[BLYP] chalcopyrite copper thiogallate: theoretical smallest valence-to-conduction band separation at the same k-point = 0.36 eV; vs expt.: band gap = 2.43 eV (chalcopyrite)